Simulation summary

When Sr₂ZnGa in R3m, #160 is calculated with r2SCAN, the crystal density is 3.677 g/cc, the mean nearest-neighbour distance is 2.946 angstrom, the lattice parameter a is 4.448 angstrom, the cell length c is 24.54 angstrom and the average of the 3 shortest interatomic distances from the Zn site is 2.568 angstrom.
Experiment gives Gd2O2Te (I4/mmm) a = 3.962, c = 12.532 Å (diffraction). We ran PBEsol on Gd2O2Te in I4/mmm and found that its crystal density is 8.227 g/cc, its mean nearest-neighbour distance is 2.489 angstrom, its lattice parameter a is 3.923 angstrom, its cell length c is 12.44 angstrom and its average of the 4 shortest interatomic distances from the Gd site is 2.257 angstrom.
When KTlZn₂Bi₂ in P-3m1, #164 is calculated with r2SCAN, the crystal density is 6.814 g/cc, the mean nearest-neighbour distance is 3.015 angstrom, the lattice parameter a is 4.661 angstrom and the average of the 3 shortest interatomic distances from the Bi site is 2.701 angstrom.
When Zr₄Mg in C2/m, #12 is calculated with r2SCAN, the crystal density is 5.619 g/cc, the mean nearest-neighbour distance is 3.103 angstrom, the lattice parameter a is 10.92 angstrom, the cell parameter along the b axis is 3.242 angstrom, the cell length c is 7.824 angstrom and the ∠(a, c) of the conventional cell is 123.8 degrees.
We ran PBEsol on LiSiNO in Pmmn, #59 and found that its crystal density is 3.569 g/cc, its mean nearest-neighbour distance is 1.865 angstrom, its lattice parameter a is 2.712 angstrom, its cell parameter along the b axis is 3.834 angstrom, its cell length c is 5.819 angstrom and its average of the 6 shortest interatomic distances from the Si site is 1.873 angstrom.
We ran r2SCAN on Fe₃Ni₂ in R-3m, #166 and found that its crystal density is 8.277 g/cc, its mean nearest-neighbour distance is 2.490 angstrom, its lattice parameter a is 2.527 angstrom, its cell length c is 31.01 angstrom and its average of the 12 shortest interatomic distances from the Fe site is 2.542 angstrom.
When K2ScTlF6 in R3 is calculated with PBEsol, the crystal density is 4.091 g/cc, the mean nearest-neighbour distance is 2.204 angstrom, the lattice parameter a is 6.444 angstrom, the cell length c is 29.90 angstrom and the d_avg (F site to first-shell neighbours) is 2.020 angstrom.
When HfCuGa₂ in Cmcm, #63 is calculated with r2SCAN, the crystal density is 10.12 g/cc, the mean nearest-neighbour distance is 2.583 angstrom, the lattice parameter a is 3.977 angstrom, the cell parameter along the b axis is 9.898 angstrom, the cell length c is 6.358 angstrom and the average of the 9 shortest interatomic distances from the Cu site is 2.632 angstrom.
We ran r2SCAN on Zr4TaN4 in I4/m and found that its crystal density is 8.570 g/cc, its mean nearest-neighbour distance is 2.218 angstrom, its lattice parameter a is 7.090 angstrom, its cell length c is 4.639 angstrom and its average of the 4 shortest interatomic distances from the Ta site is 2.209 angstrom.
When Cd₃AlGa₂Bi₃Te₃ in Cc, #9 is calculated with r2SCAN, the crystal density is 6.224 g/cc, the mean nearest-neighbour distance is 2.739 angstrom, the lattice parameter a is 15.28 angstrom, the cell parameter along the b axis is 13.67 angstrom, the cell length c is 7.852 angstrom and the ∠(a, c) of the conventional cell is 100.0 degrees.
Experimentally, unstrained CoFe (wairauite, Pm-3m) has a density of 8.2 g/cm³. When B2 CoFe in Pm-3m, #221 (+3% biaxial strain in the (110) plane) is calculated with PBEsol, the crystal density is 8.378 g/cc, the mean nearest-neighbour distance is 2.413 angstrom, the shortest Co–X distance (X in the first shell) is 2.413 angstrom, the distance from cobalt to the furthest atom in its first coordination sphere is 2.497 angstrom and the (110) out-of-plane strain is -2.215 %.
When Mo₅Cu in C2/m, #12 is calculated with r2SCAN, the crystal density is 9.871 g/cc, the mean nearest-neighbour distance is 2.592 angstrom, the lattice parameter a is 9.131 angstrom, the cell parameter along the b axis is 2.592 angstrom, the cell length c is 8.807 angstrom and the ∠(a, c) of the conventional cell is 118.7 degrees.
Experiment gives RbCdCO3F (P-6m2) a = 5.21 Å (hexagonal KCaCO3F-type, 300 K, powder XRD). When RbCdCO₃F in P-6m2, #187 is calculated with r2SCAN, the crystal density is 4.475 g/cc, the mean nearest-neighbour distance is 1.792 angstrom, the lattice parameter a is 5.095 angstrom, the cell length c is 4.571 angstrom and the average of the 9 shortest interatomic distances from the Rb site is 2.861 angstrom.
We ran HSE06 on Ba₂SrCaSe₃S in P1, #1 and found that its crystal density is 4.420 g/cc, its mean nearest-neighbour distance is 3.088 angstrom, its lattice parameter a is 8.926 angstrom, its cell parameter along the b axis is 8.927 angstrom and its cell length c is 8.941 angstrom.
We ran r2SCAN on Zr₃TaGe₂ in P-3m1, #164 and found that its crystal density is 8.792 g/cc, its mean nearest-neighbour distance is 2.797 angstrom, its lattice parameter a is 4.785 angstrom, its cell length c is 5.715 angstrom and its average of the 11 shortest interatomic distances from the Ge site is 2.973 angstrom.
When SrLi₂SiTe₄ in P-42₁m, #113 is calculated with r2SCAN, the crystal density is 4.124 g/cc, the mean nearest-neighbour distance is 2.790 angstrom, the lattice parameter a is 6.737 angstrom and the cell length c is 11.36 angstrom.
We ran PBEsol on Ir₇Fe₂ in P-31m, #162 (remark: not the ground state) and found that its crystal density is 20.00 g/cc, its mean nearest-neighbour distance is 2.617 angstrom, its lattice parameter a is 4.638 angstrom, its cell length c is 6.495 angstrom and its average of the 12 shortest interatomic distances from the Fe site is 2.647 angstrom.
We ran r2SCAN+rVV10 on Ge₂H₆Zn in P2₁/c, #14 and found that its crystal density is 3.038 g/cc, its mean nearest-neighbour distance is 1.633 angstrom, its lattice parameter a is 4.503 angstrom, its cell parameter along the b axis is 7.535 angstrom, its cell length c is 8.066 angstrom and its ∠(a, c) of the conventional cell is 120.1 degrees.
When Cs₂Au₂SeS₅ in C2, #5 is calculated with HSE06, the crystal density is 4.502 g/cc, the mean nearest-neighbour distance is 2.450 angstrom, the lattice parameter a is 6.430 angstrom, the cell parameter along the b axis is 14.15 angstrom, the cell length c is 7.680 angstrom and the ∠(a, c) of the conventional cell is 108.3 degrees.
We ran r2SCAN on ZrRh6Au2 in Immm and found that its crystal density is 13.35 g/cc, its mean nearest-neighbour distance is 2.727 angstrom, its lattice parameter a is 3.890 angstrom, its cell parameter along the b axis is 8.391 angstrom, its cell length c is 8.405 angstrom and its average of the 12 shortest interatomic distances from the Zr site is 2.768 angstrom.
We ran r2SCAN on Cd₃SnSe₂Te₂ in P4mm, #99 and found that its crystal density is 6.745 g/cc, its mean nearest-neighbour distance is 2.873 angstrom, its lattice parameter a is 4.225 angstrom, its cell length c is 11.98 angstrom and its average of the 6 shortest interatomic distances from the Cd site is 2.991 angstrom.
We ran r2SCAN on Rb₂CdPbTe₄ in I-42m, #121 and found that its crystal density is 5.495 g/cc, its mean nearest-neighbour distance is 3.102 angstrom, its lattice parameter a is 8.968 angstrom, its cell length c is 7.522 angstrom and its average of the 4 shortest interatomic distances from the Pb site is 2.878 angstrom.
When Zr₈Cr in I4/mmm, #139 is calculated with r2SCAN, the crystal density is 6.625 g/cc, the mean nearest-neighbour distance is 2.926 angstrom, the lattice parameter a is 10.87 angstrom, the cell length c is 3.314 angstrom and the average of the 8 shortest interatomic distances from the Cr site is 2.819 angstrom.
We ran r2SCAN on MnCu₁₄Sn in P4/mmm, #123 and found that its crystal density is 8.956 g/cc, its mean nearest-neighbour distance is 2.531 angstrom, its lattice parameter a is 5.225 angstrom, its cell length c is 7.220 angstrom and its average of the 12 shortest interatomic distances from the Cu site is 2.587 angstrom.